Compound & Symmetry & Case & lab value & Theory & Remark & Result \\
\hline
Ti6Nb3FeRu2 & Cmmm & - & - & r2SCAN & doubtful: a missing or small moment may come from starting with too little spin, or none & DOS near EF (about ±0.4 eV) 0.794 states/eV per atom \\
Sc3Co4Si4 & Immm, orthorhombic & - & - & GAM & - & DOS near EF (about ±0.4 eV) 0.715 states/eV per atom \\
Co5AuAgIn5 & Cm, monoclinic & - & - & PBEsol & - & DOS near EF (about ±0.4 eV) 0.898 states/eV per atom; spin polarisation of the electronic states near the Fermi level -52.88 % \\
TaNb2MoC4 & P-1, triclinic & P-1 site ordering & - & r2SCAN+SOC & doubtful: the cells may differ in a second way, such as a distortion that only some of them made, so their differences needn't come from the stated change & DOS near EF (about ±0.4 eV) 0.287 states/eV per atom \\
Ge3Sn8C & P3m1 & -3% biaxial strain in the (0001) plane & - & HSE06 & - & DOS near EF (about ±0.4 eV) 0.120 states/eV per atom \\
BaY2Se3 & P-3m1, trigonal & ordering with P3m1 symmetry, 17% of pairs unlike & - & LDA & - & DOS near EF (about ±0.4 eV) 0.401 states/eV per atom \\
ordered RuSi0.5Ge0.5 & P-3m1, trigonal & - & - & r2SCAN & - & DOS near EF (about ±0.4 eV) 0.211 states/eV per atom \\
Co6InGa3Al2 & Cm & - & - & r2SCAN & - & DOS near EF (about ±0.4 eV) 0.586 states/eV per atom \\
HfZn3AlGa2 & C2/m, monoclinic & ordering with C2/m symmetry, 33% of pairs unlike & - & MS-B86bl & - & DOS near EF (about ±0.4 eV) 0.283 states/eV per atom \\
InC4S2F2 & P-1, triclinic & - & - & r2SCAN+rVV10 & - & DOS near EF (about ±0.4 eV) 0.100 states/eV per atom \\
Zr4S6SeTe & P3m1 & on the lattice of Pt4S6SeTe & - & LDA & - & DOS near EF (about ±0.4 eV) 0.253 states/eV per atom \\
Zr5CrN6 & C2/m, monoclinic & lattice parameters set to Ti5CrN6 values & - & r2SCAN & - & DOS near EF (about ±0.4 eV) 0.424 states/eV per atom \\
La2NiO4 & Cmce, orthorhombic & - & ordered moment 1.7 μB (for Ni, roughly, by neutron diffraction) & SOGGA & - & DOS near EF (about ±0.4 eV) 0.241 states/eV per atom; spin polarisation of the electronic states near the Fermi level -36.61 %; largest atomic spin magnetic moment 1.022 Bohr magnetons \\
GeSi4C2 & R3m, rhombohedral & (0001) plane strained biaxially by +1.5%, remaining dimensions unchanged & - & HSE06 & - & DOS near EF (about ±0.4 eV) 0.111 states/eV per atom; E(ε) − E(0) 4.864 meV per atom; ⟨σ∥⟩ (tension positive) 3.475 GPa \\
IrGa4Al & I4/mcm & - & - & HSE06 & - & DOS near EF (about ±0.4 eV) 0.275 states/eV per atom; G_Hill 41.98 GPa; E_VRH 111.8 GPa; C11 173.4 GPa; C12 51.60 GPa; C13 75.53 GPa \\
Ta6VFe & Fmmm, orthorhombic & - & - & optPBE-vdW & - & DOS near EF (about ±0.4 eV) 1.056 states/eV per atom \\
Fe2Si & P-3m1 & no spin & - & PBEsol & - & DOS near EF (about ±0.4 eV) 1.542 states/eV per atom; total energy with respect to the ferromagnetically initialised solution 197.2 meV per Fe atom \\
HfMoZr4N6 & Pm, monoclinic & - & - & rVV10 & - & DOS near EF (about ±0.4 eV) 0.334 states/eV per atom \\
Cd2HgO3 & C2/m, monoclinic & lattice parameters set to Mg2HgO3 values & - & PBEsol & - & DOS near EF (about ±0.4 eV) 0.228 states/eV per atom \\
HfCo2Sn & P42/mmc, tetragonal & FM state & - & PBEsol & - & DOS near EF (about ±0.4 eV) 0.781 states/eV per atom; spin polarisation of the electronic states near the Fermi level -15.01 %; largest atomic spin magnetic moment 0.635 Bohr magnetons \\
BaSb4O6 & P4/mmm, tetragonal & lattice parameters set to BaV4O6 values & - & LDA & - & DOS near EF (about ±0.4 eV) 0.149 states/eV per atom \\
paramontroseite VO2 & - & (010) in-plane biaxial strain of -2.4% & - & SOGGA11 & - & DOS near EF (about ±0.4 eV) 0.583 states/eV per atom; spin polarisation of the electronic states near the Fermi level 76.42 %; largest atomic spin magnetic moment 0.978 Bohr magnetons \\
CoPd7Pt & Imm2, orthorhombic & alternating spin-up and spin-down (001) planes & - & r2SCAN & - & DOS near EF (about ±0.4 eV) 1.194 states/eV per atom; largest atomic spin magnetic moment 2.379 Bohr magnetons \\
ZrPbTe4 & Cmc21, orthorhombic & at 1.5 GPa & - & LDA & - & DOS near EF (about ±0.4 eV) 0.197 states/eV per atom \\